Calculated properties

h-scandium mononitride by DFT (LDA) => incompressibility 182 GPa; vs experiment: ScN (Fm-3m): bulk modulus 221 GPa (powder, synchrotron XRD in a diamond anvil cell to 53.9 GPa)
PtNiW2 (space group Pmm2) by PET-OMat-S (machine-learned potential) => incompressibility 266 GPa
SbO2 (space group Fm-3m), on the lattice of BiO2 by DFT-PBEsol => incompressibility 101 GPa; vs experiment: unstrained SbO2 (β): bulk modulus 105 GPa
Hg2SeTe (space group P3m1) by SevenNet-l3i5 (machine-learned potential) => incompressibility 37 GPa
CsCl-type RuHf by SCAN => incompressibility 217 GPa
GaAlN2 (space group P-4m2) by DFT-PBEsol => incompressibility 195 GPa
rhombohedral antimony(III) selenide by revPBE+D3 => incompressibility 33 GPa; vs experiment: Sb2Se3 (Pnma): bulk modulus 30 GPa (powder, pressure-volume equation of state)
BiLaNaI (space group P4/mmm) by DFT-r2SCAN => incompressibility 35 GPa
CoRu2Hf3As3 (space group Amm2) by MACE-MPA-0 (machine-learned potential) => incompressibility 206 GPa
InGaSe2 (space group P63mc) by PET-MAD-S 1.6+D3(BJ) (machine-learned potential) => incompressibility 30 GPa
BAl2As2Sb (space group Imm2) by MACE-MPA-0+D3(BJ) (machine-learned potential) => incompressibility 87 GPa
ScLaF6 (space group P-3m1) by SevenNet-l3i5+D3(BJ) (machine-learned potential) => incompressibility 89 GPa
PdNi4 (space group Immm) by PET-OMat-S (machine-learned potential) => incompressibility 192 GPa
InPO4 (indium(III) phosphate) (space group P3_121) by SevenNet-0 (machine-learned potential) => incompressibility 22 GPa; vs experiment: InPO4 (Cmcm): bulk modulus 97 GPa (powder, synchrotron XRD in a diamond anvil cell)
MnS2 (space group Fd-3m) by PET-OMat-S (machine-learned potential) => incompressibility 47 GPa; vs experiment: MnS2 (hauerite, Pa-3): bulk modulus 76 GPa (powder, isothermal, static compression)
Mo2Al (space group I4/mmm) by PET-OMat-S (machine-learned potential) => incompressibility 179 GPa